{"compound": "Cs2RbCu2Br6", "space_group": "C2/m", "method": "HSE06", "computed band gap [eV]": 0.00}
{"compound": "SnTiMn2O6", "space_group": "R3", "method": "HSE06", "computed band gap [eV]": 3.12}
{"compound": "Au2ThP2", "space_group": "P-3m1", "method": "HSE06", "computed band gap [eV]": 0.46}
{"compound": "SnBaSeS", "space_group": "P6_3mc", "method": "HSE06", "computed band gap [eV]": 1.13}
{"compound": "BiTm2Rb3S6", "space_group": "C2/m", "method": "r²SCAN+rVV10", "remark": "4f levels left out", "computed band gap [eV]": 3.03}
{"compound": "Ca3Rh2As4", "space_group": "C2/m", "method": "HSE06", "computed band gap [eV]": 0.00}
{"compound": "MnCaTl2Br6", "space_group": "R-3", "method": "HSE06", "computed band gap [eV]": 4.52}
{"compound": "CeBrCl2", "space_group": "P2_1/m", "method": "HSE06", "computed band gap [eV]": 4.62}
{"compound": "SrSnGeO5", "space_group": "C2/c", "method": "HSE06", "computed band gap [eV]": 4.35}
{"compound": "FeCrAs", "space_group": "P-62m", "method": "r2SCAN", "computed band gap [eV]": 0.00, "expt.": "band gap = 0 eV (metallic, no gap)"}
{"compound": "NbLi3S4", "space_group": "I-43m", "method": "HSE06", "computed band gap [eV]": 2.27}
{"compound": "Hg2Li3SbO6", "space_group": "C2/m", "method": "HSE06", "computed band gap [eV]": 1.94}
{"compound": "AlAuYLi", "space_group": "F-43m", "method": "r2SCAN", "computed band gap [eV]": 0.32}
{"compound": "Cd4ZnSe5", "space_group": "R3m", "method": "HSE06", "computed band gap [eV]": 1.57}
{"compound": "Pa2InSe6", "space_group": "C2/m", "method": "HSE06", "computed band gap [eV]": 0.00}
{"compound": "HfCu2TeSe2", "space_group": "C2/m", "method": "r2SCAN", "computed band gap [eV]": 0.42}
{"compound": "Ga2SrP2", "space_group": "R-3m", "method": "HSE06", "computed band gap [eV]": 0.56}
{"compound": "Ba4SbN", "space_group": "C2/c", "method": "HSE06", "computed band gap [eV]": 0.00}
{"compound": "VSnSrO5", "space_group": "C2/c", "method": "HSE06", "computed band gap [eV]": 2.77}
{"compound": "BiGa2Sr", "space_group": "P2_1/m", "method": "r²SCAN+rVV10", "computed band gap [eV]": 0.00}
{"compound": "Li2Ni5O10", "space_group": "C2/m", "method": "r²SCAN+U", "computed band gap [eV]": 0.75}
{"compound": "Ni3La2", "space_group": "Cmce", "method": "r2SCAN", "computed band gap [eV]": 0.00}
{"compound": "DyNiIn", "space_group": "P-62m", "method": "r2SCAN", "remark": "4f levels left out", "computed band gap [eV]": 0.00}
{"compound": "Au3Ge", "space_group": "Pmm2", "method": "r2SCAN", "computed band gap [eV]": 0.00}
{"compound": "W2AgSrO8", "space_group": "P-1", "method": "r2SCAN", "computed band gap [eV]": 0.42}
{"compound": "MgLa2Si2", "space_group": "P4/mbm", "method": "HSE06", "computed band gap [eV]": 0.00}
{"compound": "Li2U3O15P2", "space_group": "I4_1/amd", "method": "HSE06", "computed band gap [eV]": 4.46}
{"compound": "Ba5Sn4", "space_group": "C2/m", "method": "r2SCAN", "computed band gap [eV]": 0.00}
{"compound": "C16H18N2O9", "space_group": "P1", "method": "HSE06", "computed band gap [eV]": 3.64}
{"compound": "Sr2VB2O6", "space_group": "R-3m", "method": "HSE06", "computed band gap [eV]": 2.99}
{"compound": "Pb4Zr3TiO12", "space_group": "P1", "method": "HSE06", "computed band gap [eV]": 3.97}
{"compound": "Sn2La5C2", "space_group": "Pbam", "method": "r2SCAN", "computed band gap [eV]": 0.00}